First-principles data

Ag₂Li₇ (space group P3̄1m, no. 162)
functional: MACE-MPA-0 (machine-learned potential)
V/N: 17.8 Å3/atom

Zn₂AgCu₃Si₂Te₈ (space group C2, no. 5), +1% isotropic strain within the (010) plane
functional: DFT (PBEsol)
V/N: 27.0 Å3/atom

RbGaHf2O6 (space group P4/mmm), +4.5% biaxial strain in the (110) plane
functional: DFT (r2SCAN)
V/N: 15.4 Å3/atom

Co₁₃Ti₃ (space group P6̄m2, no. 187), external pressure of 16 GPa
functional: MACE-MPA-0 (machine-learned potential)
V/N: 10.7 Å3/atom

CuIn6Sb2 (space group P-62c)
functional: PET-OMAD-S (machine-learned potential)
V/N: 25.3 Å3/atom

ordered Hf₀.₇₅Zr₀.₂₅Ru (space group C2/m, no. 12)
functional: DFT (PBEsol)
V/N: 16.6 Å3/atom

C₁₄H₁₄I₆Sn (space group Cc, no. 9), external pressure of 3 GPa
functional: DFT (PBEsol)
V/N: 13.3 Å3/atom
experiment: C14H14I6Sn (Cc) at ambient pressure: volume 16.88 Å³/atom (300 K, diffraction)

K₂TeCl₄I₂ (space group I4/m, no. 87)
functional: sX-LDA
V/N: 31.3 Å3/atom